Formula, Symmetry, System, Theory, Computed largest spacing between adjacent energy levels near the Fermi level [eV], Computed E_gap (HOMO-LUMO) [eV], lab value
digallium pentatelluride, "I4/m, No. 87", -, MS2, 1.171, 1.171, "Ga2Te5 (I4/m): smallest direct gap = 1.36 eV (film, optical absorption corrected for scattering)"
Ba₆HfO₈, "Fm-3m, No. 225", "strontium dopant on a barium site, 1 out of 12", DD-RSH-CAM, 5.065, 5.065, -